DFT results

Formula	Symmetry	System	Method	Remark	Result	experiment
SbFeO3	R3c	-	r2SCAN	-	calculated Eg (direct) 1.914 eV	-
barium aluminum tantalate	Fm-3m	-	PBEsol	-	density ρ 7.607 g/cc; mean NN distance 2.146 Å; a-axis length 7.964 Å; average distance from the Al site to its 6 nearest neighbors 1.974 Å	-
Zn5MgO6	R3	biaxial ε∥ = +1%, (0001) plane	PBE	-	me* 0.20 m_0	-
Zn2STe	P6_3mc	-	Stillinger-Weber (force field)	-	cell volume per atom 24 Å^3/atom	-
AlIn2GaN4	Cm	-	PBE	-	enthalpy of formation -0.3 eV atom⁻¹	-
PdFe	C2/m	-	PET-OMat-S (machine-learned potential)	-	softest optical mode frequency at q = 0 (negative if unstable) 124.6 cm⁻¹	-
ZnPbBi2	P4/mmm	-	PET-OMat-S (machine-learned potential)	-	enthalpy of formation 0.1 eV atom⁻¹	-
full-Heusler SnRh2Mn	-	-	PBEsol	-	net magnetic moment μ 1.2 μB per atom	saturation moment per atom = 0.775 μB (Heusler, 5 K)
Cd5MgS6	P31m	+3% [0001] uniaxial strain	r2SCAN	-	mh* (harmonic average over directions) 0.482 m_0; strain energy per atom 4.468 meV/atom; applied uniaxial stress (σ > 0 for tension) 2.071 GPa	-
hexagonal potassium bismuthide	P6_3/mmc	-	PBE	-	c44 4.14 GPa; polycrystalline Poisson's ratio ν (Hill average) 0.267; speed of sound (longitudinal, polycrystalline) 2.489 km s⁻¹; isotropic aggregate VS 1.404 km s⁻¹; Debye temperature ΘD from the average sound velocity 129.2 K	-
rhombohedral sodium hexafluoroarsenate	R-3	-	PBE0@PBE	-	calculated Eg (direct) 8.669 eV	-
NaCl-type tin(II) sulfide	-	-	LDA	-	Hill shear modulus 37.34 GPa; Hill-averaged Young's modulus 93.75 GPa; c11 163.5 GPa; c12 14.03 GPa; c44 22.53 GPa; polycrystalline Poisson's ratio ν (Hill average) 0.255	SnS (Pnma): shear modulus = 23.11 GPa (polycrystal, 97% dense, ultrasonic speeds), Young's modulus = 39.6 GPa (ultrasonic pulse echo), Poisson's ratio = 0.37 (ultrasonic pulse echo)
Al2NP	P-6m2	-	r2SCAN+D3(BJ)	-	me* 0.21 m_0	-
barium indium niobate	Amm2	-	revPBE	-	me* 2.44 m_0	-
strontium hafnate	P4mm	at 10 gigapascals	GW (G0W0@PBE)	-	calculated band gap 5.7 eV	SrHfO3 (cubic perovskite, Pm-3m) at ambient pressure: band gap = 6.1 eV
SbVTe4	-	free-standing 2D crystal, in-plane uniaxial ε = +1.5%, ⊥ shortest lattice translation	PBE	-	net magnetic moment μ 0.2 μB per atom	-
CuMnPO4	Cmcm	-	PBE+U	-	enthalpy of formation -2.1 eV atom⁻¹	-
WMoSe4	-	sheet, +2.25% uniaxial strain along a shortest lattice vector, other dimensions held	HSE06	-	ionization potential 5.7 eV	-
AgCo	R-3m	+2.25% [0001] uniaxial strain, lateral dimensions fixed	PBEsol	-	mean density of states in a window of roughly ±0.2 eV centred on EF 1.112 states/eV per atom; mean carrier speed at the Fermi energy 3.259 10⁵ m/s; spin polarization ratio near the Fermi energy -73.50 %; maximum local spin moment 1.776 μB; strain energy per atom 4.728 meV/atom; applied uniaxial stress (σ > 0 for tension) 4.979 GPa	-
GaInP2	P3m1	-	PBEsol	-	softest optical mode frequency at q = 0 (negative if unstable) 60.44 cm⁻¹	-
diamond (carbon)	-	biaxial ε∥ = -1.5%, (001) plane	AIREBO (force field)	without LO-TO splitting	highest phonon wavenumber at q = 0 (without LO–TO splitting) 1711 cm⁻¹	unstrained C (diamond, Fd-3m): highest zone-centre phonon = 1332 cm⁻¹ (single crystal, T2g, Raman)
SiGe	P-3m1	-	LDA	doubtful: the gap is so narrow that the bands may be crossed or inverted	calculated band gap 0.0 eV	Si0.5Ge0.5 (alloy, amorphous): optical gap = 1.43 eV (film, hydrogenated a-Si,Ge:H, about 50 at.% Ge, magnetron sputtered, Tauc plot)
ScInPI	P4mm	at 4.5 gigapascals	LDA (VWN)	-	mean density of states in a window of roughly ±0.2 eV centred on EF 0.379 states/eV per atom; mean carrier speed at the Fermi energy 4.208 10⁵ m/s	-
omega-tantalum metal	-	-	rVV10	without LO-TO splitting	highest phonon wavenumber at q = 0 (without LO–TO splitting) 152 cm⁻¹	-
B2AlP2As	P3m1	-	GW (G0W0@PBE)	-	calculated band gap 1.3 eV	-
W3S4Se2	-	free-standing 2D crystal, uniaxial strain of +3% parallel to the shortest primitive vector	PBEsol	-	lateral strain ε_lat (in-plane) -0.624 %	-
MoWS4	-	free-standing 2D crystal, in the WMoSe4 lattice	PBE0@PBE	-	ionization potential 6.2 eV	-
ZnSiO3	C2/m	+1% uniaxial strain along [010]	r2SCAN	-	cell volume per atom 9 Å^3/atom	unstrained ZnSiO3 (C2/c): volume = 11.05 Å³/atom (diffraction)
CoAgAl2	P4/mmm	-	r2SCAN	-	net magnetic moment μ 0.1 μB per atom	-
GeSnSbCl	Amm2	-	PET-OMAD-S (machine-learned potential)	-	compression modulus 54 GPa	-
Hf2CN	C2	+0.75% biaxial strain in the (001) plane	PBE	-	a-axis length 5.677 Å; b-axis lattice constant 9.832 Å; c lattice constant 5.618 Å; density ρ 12.93 g/cc; mean NN distance 2.293 Å; smallest first-neighbour distance of carbon 2.287 Å	-
S3Br	-	free-standing 2D crystal	HSE06@PBE	-	electron affinity 4.9 eV	-